MACE-MPA-0 (machine-learned potential) predicts that the zinc mercury sulfide ZnHgS₂ (No. 156) has an elastic stiffness constant C44 of 18.42 GPa.
GGA-PBEsol gives Ga₃NAs₂ (No. 156) an elastic stiffness constant C44 of 39.60 GPa.
MACE-MPA-0+D3(BJ) (machine-learned potential) predicts that the indium gallium selenide InGaSe₂ (No. 187) has an elastic stiffness constant C44 of 11.46 GPa.
r2SCAN meta-GGA predicts that Hg₃SSe₂ (No. 119) has an elastic stiffness constant C44 of 20.35 GPa, a νH of 0.382, a vL (polycrystal) of 3.027 km/s, an aggregate shear-wave velocity VS of 1.324 km/s and a ΘD (elastic) of 145.6 K.
PET-MAD-S 1.6 (machine-learned potential) gives the magnesium bismuth oxide Mg₄Bi₂O₉ (No. 165) an elastic stiffness constant C44 of 74.11 GPa, a νH of 0.267, a vL (polycrystal) of 6.210 km/s, an aggregate shear-wave velocity VS of 3.502 km/s and a ΘD (elastic) of 514.2 K.
SevenNet-l3i5 (machine-learned potential) gives SiTiN2 (R-3m) an elastic stiffness constant C44 of 165.7 GPa.
MACE-MPA-0 (machine-learned potential) gives FeAl2 (I4/mmm) (on the lattice of RuAl2) an elastic stiffness constant C44 of 98.62 GPa, a νH of 0.155, a vL (polycrystal) of 5.657 km/s, an aggregate shear-wave velocity VS of 3.614 km/s and a ΘD (elastic) of 493.1 K.
GGA-PBE gives intermetallic HfPt (No. 221) (at the lattice parameters of HfRu) an elastic stiffness constant C44 of 69.27 GPa and a νH of 0.428.
GGA-PBEsol predicts that B2 ScPt (Pm-3m) has an elastic stiffness constant C44 of 58.80 GPa, a νH of 0.365, a vL (polycrystal) of 4.283 km/s, an aggregate shear-wave velocity VS of 1.974 km/s and a ΘD (elastic) of 255.7 K. In the lab, ScPt (Pm-3m) shows a Debye temperature of 227 K (CsCl type, calorimetric, extrapolated to 0 K).
EAM (force field) predicts that W6PtAl (P-4m2) has an elastic stiffness constant C44 of 102.6 GPa.
PET-OMat-S (machine-learned potential) gives Ge₅SiN₈ (No. 82) an elastic stiffness constant C44 of 150.1 GPa.
MACE-MPA-0 (machine-learned potential) gives CuGaBSe4 (I-4) an elastic stiffness constant C44 of 26.35 GPa.
MACE-MPA-0+D3(BJ) (machine-learned potential) predicts that Hg₃Zn₃SeTe₅ (No. 156) has an elastic stiffness constant C44 of 12.93 GPa, a νH of 0.355, a vL (polycrystal) of 3.133 km/s, an aggregate shear-wave velocity VS of 1.486 km/s and a ΘD (elastic) of 158.7 K.
r2SCAN meta-GGA gives bcc tantalum an elastic stiffness constant C44 of 73.98 GPa, a νH of 0.356, a vL (polycrystal) of 4.155 km/s, an aggregate shear-wave velocity VS of 1.964 km/s and a ΘD (elastic) of 250.4 K. Experiment gives it a C44 of 82.55 GPa (cubic, single crystal, 298 K), a Poisson's ratio of 0.35 (annealed), a longitudinal speed of sound of 4240 m/s (293 K), a transverse speed of sound of 2.09 km/s and a Debye temperature of 246 K (compiled low-temperature limit).
MACE-MPA-0 (machine-learned potential) predicts that intermetallic W₆RuPt (No. 123) has an elastic stiffness constant C44 of 51.04 GPa, a νH of 0.431, a vL (polycrystal) of 4.182 km/s, an aggregate shear-wave velocity VS of 1.459 km/s and a ΘD (elastic) of 197.5 K.
MACE-MPA-0 (machine-learned potential) predicts that Zr2PtZn (P4mm) has an elastic stiffness constant C44 of 54.97 GPa, a νH of 0.360, a vL (polycrystal) of 4.254 km/s, an aggregate shear-wave velocity VS of 1.989 km/s and a ΘD (elastic) of 251.1 K.